First-principles data

* zinc-blende ZnO, -3% biaxial strain in the (111) plane: PET-MAD-S 1.6+D3(BJ) (machine-learned potential) volume 11.3 Å³ per atom [experiment: unstrained ZnO (P63mc): volume = 11.90 Å³/atom (293 K, diffraction)]
* buetschliite (K₂CaC₂O₆): r2SCAN meta-GGA volume 13.7 Å³ per atom [experiment: volume = 13.76 Å³/atom (diffraction)]